DFT results

Formula & Symmetry & Case & Method & Remark & Result & observed \\
\hline
NiO (nickel oxide) & - & sheet, +1% biaxial strain in its plane & PW91 & - & calculated bandgap 0.00 eV & - \\
Sb$_{2}$STe$_{2}$ & R3m, no. 160 & at 6 GPa & PBE+D3(BJ) & doubtful: the gap is so narrow that the bands may be crossed or inverted & calculated bandgap 0.07 eV & - \\
AlGa$_{4}$BN$_{6}$ & P3m1, no. 156 & - & DFT (PBEsol) & - & calculated bandgap 2.43 eV & - \\
Hf4TiSi5 & Immm & - & r2SCAN meta-GGA & - & E$_{f}$ -0.56 eV atom⁻¹ & - \\
CsI & Fm-3m & +2% biaxial strain in the (111) plane & PET-MAD-S 1.6+D3(BJ) (machine-learned potential) & - & volume per atom 57.4 Å³ per atom & unstrained CsI (Pm-3m): volume = 47.62 Å³/atom (diffraction) \\
HfZrMo4N6 & R3 & -1.6% biaxial strain in the (0001) plane & DFT (PBE) & - & strain along the (0001) plane normal 0.783 % & - \\
cubic strontium titanate & - & at 12 GPa & r2SCAN meta-GGA & without LO-TO splitting & highest phonon wavenumber at q = 0 (without LO–TO splitting) 614 1/cm & SrTiO3 (cubic perovskite, Pm-3m) at ambient pressure: highest zone-centre phonon = 544 cm⁻¹ (single crystal, 300 K, infrared ellipsometry) \\
HFeSe2 & Cmcm & - & DFT (PBEsol) & - & density of states within about 0.2 eV of the Fermi energy 0.718 states/eV per atom; spin polarization ratio near the Fermi energy -20.26 %; largest on-site spin moment 0.543 μ_B & - \\
AlMg$_{3}$ & Pm$\bar{3}$m, no. 221 & - & CHGNet 0.3.0 (machine-learned potential) & - & longitudinal wave speed c$_{L}$ in a polycrystal 5.336 km/s; polycrystalline transverse sound velocity 2.245 km/s; θ$_{D}$^el 274.6 K & - \\
V$_{3}$AlO$_{6}$ & R3, no. 146 & +1.2% uniaxial strain along [0001] & DFT (PBE) & - & unit-cell parameter a 4.952 angstrom; cell length c 13.98 angstrom; density 4.629 g/cm³; mean nearest-neighbour distance 1.940 angstrom; minimum first-shell coordination distance d$_{min}$ of Al 1.876 angstrom; longest Al bond length in the first coordination shell 2.009 angstrom & - \\
Ti$_{2}$BaSrO$_{6}$ & Amm2, no. 38 & - & vdW-DF-cx & - & calculated bandgap 1.93 eV & Ba0.5Sr0.5TiO3 (alloy, Pm-3m): optical gap = 3.96 eV (film) \\
Hg2P3Cl & C2/c & -0.8% uniaxial strain along [100] & PET-OMAD-S (machine-learned potential) & - & strain-induced change in total energy 0.198 meV/atom; uniaxial stress (tension positive) -0.369 GPa & - \\
MoWO$_{6}$ & Cmm2, no. 35 & - & HSE06@PBE & - & calculated E$_{g}$ (direct) 2.742 eV & - \\
AgK$_{5}$Se$_{3}$ & P$\bar{6}$2m, no. 189 & - & SevenNet-l3i5 (machine-learned potential) & - & volume per atom 37.1 Å³ per atom & - \\
Ge2BiSbTe5 & Cm & -2.25% biaxial strain in the (001) plane & DFT (PBEsol) & - & strain-induced change in total energy 10.68 meV/atom; mean in-plane stress σ$_{∥}$ (positive = tensile) -2.524 GPa & - \\
Mo$_{3}$WTa$_{4}$N$_{8}$ & C2/m, no. 12 & - & r2SCAN meta-GGA & - & calculated bandgap 0.00 eV & - \\